Computed values

titanium nickel silicide TiNiSi$_{2}$, film with its surfaces parallel to the (100) planes, film thickness ~8 Å, plane indexed on the ordered lattice, Nb replacing the outermost Ti atoms by GGA-PBEsol => DOS near E$_{F}$ (about ±0.2 eV) 0.524 states/eV per atom
marcasite-type iron diphosphide, (010) facet, 11.3 Å thin film by r²SCAN+rVV10 (remark: doubtful: it includes the strain energy of another functional's geometry) => γ$_{surf}$ 2.11 J/m^2
intermetallic TaW (No. 221), neutral Ta on the W site (Ta$_{\mathrm{W}}$), 32-atom supercell, Ta-rich conditions by GGA-PBE (remark: doubtful) => ΔE$_{f}$ 0.01 eV
intermetallic AlMo (No. 65), (010) facet, 8.7 Å thin film by GGA-PBE => γ$_{surf}$ 1.91 J/m^2
In$_{6}$As$_{5}$P (No. 8) by GGA-PBE (remark: doubtful) => Debye characteristic temperature from elastic data 221.3 K
molybdenum zirconium titanium nitride Mo$_{2}$ZrTi$_{2}$N$_{5}$ (No. 12) by RPBE => calculated band gap E$_{g}$ 0.00 eV
GeSi$_{2}$ (No. 156), neutral vacant Ge site (Va$_{\mathrm{Ge}}$) (next to 4 Si), 36-atom supercell, Ge-rich conditions by r²SCAN (remark: doubtful: it includes the strain energy of another functional's geometry) => ΔE$_{f}$ 2.31 eV
ZnWO4 (P2/c), (001) surface, 5.0 Å film by GGA-PBEsol => EA 4.32 eV
ZrAs2 (Pnma), Bi substituting for As (7-fold site), 1 in 16 by optB88-vdW => DOS near E$_{F}$ (about ±0.4 eV) 0.204 states/eV per atom
wurtzite gallium monoarsenide (No. 186) by LDA => calculated band gap E$_{g}$ 0.29 eV [measured: GaAs (phase not stated): band gap 1.4 eV (direct, absorption edge)]
Zr2CrB2 (P4/mbm), V substituting for Zr, 1 in 12 by GGA-PBE (remark: not the ground state) => DOS near E$_{F}$ (about ±0.4 eV) 0.662 states/eV per atom, spin polarization near the Fermi level -26.75 %, highest spin magnetic moment among all atomic sites 0.737 μB
intermetallic NiAg (No. 187), (11$\bar{2}$0) facet, 5.4 Å thin film by GGA-PBEsol (remark: doubtful) => DOS near E$_{F}$ (about ±0.2 eV) 1.252 states/eV per atom, highest spin magnetic moment among all atomic sites 0.505 μB
silver aluminum ditelluride (No. 156), (11$\bar{2}$0) facet, 6.6 Å thin film by PET-MAD-S 1.6 (machine-learned potential) => γ$_{surf}$ 0.17 J/m^2
Mg$_{2}$SiGeAs$_{4}$ (No. 82) by r²SCAN => E$_{form}$ -0.40 eV/atom
hafnium tantalum carbide HfTa$_{2}$C$_{3}$ (No. 10) by GGA-PBEsol => DOS near E$_{F}$ (about ±0.4 eV) 0.286 states/eV per atom
chalcopyrite SnCdSb$_{2}$, +0.75% biaxial strain in the (001) plane by GGA-PBEsol => lattice parameter a 6.545 Å
magnesium titanium oxide Mg$_{2}$Ti$_{3}$O$_{8}$ (No. 12) by PBE+U => calculated band gap E$_{g}$ 2.89 eV
aluminium nitride, neutral vacant N site (Va$_{\mathrm{N}}$), 36 atoms/cell by LDA (remark: doubtful: the moment doesn't fit the electron count, so bands are partly filled on this k-mesh) => net spin magnetic moment per cell 0.554 μB, highest spin magnetic moment among all atomic sites 0.019 μB
Al$_{2}$Ga$_{4}$SbAs$_{5}$ (No. 8) by GGA-PBEsol => mixing enthalpy with respect to Cm Ga$_{2}$AlSb$_{3}$ and Cm Ga$_{2}$AlAs$_{3}$ 15.07 meV per atom
nickel trialuminide (No. 166), (11$\bar{2}$0) facet, 7.2 Å thin film by GGA-PBE => DOS near E$_{F}$ (about ±0.2 eV) 0.521 states/eV per atom
tungsten molybdenum vanadium sulfide WMoVS$_{6}$ (No. 8) by LDA (remark: doubtful: it includes the strain energy of another functional's geometry) => E$_{form}$ -1.06 eV/atom
Ge$_{2}$Si$_{5}$ (No. 44), neutral Si on the Ge site (Si$_{\mathrm{Ge}}$) (site 3 of 4), 28-atom supercell, Si-rich conditions by MACE-MPA-0 (machine-learned potential) => ΔE$_{f}$ -0.03 eV
1T-titanium(IV) selenide, neutral interstitial Li (Li$_{\mathrm{i}}$), -3.6% biaxial (0001) strain, 27-atom supercell, Ti-rich conditions by GGA-PBEsol (remark: doubtful: it includes the strain energy of another functional's geometry) => ΔE$_{f}$ -1.49 eV
wurtzite cadmium monosulfide (No. 186), (11$\bar{2}$0) facet, 8.3 Å thin film by r²SCAN => EA 4.09 eV [measured: CdS (P63mc): electron affinity 4.8 eV (single crystal, photoemission)]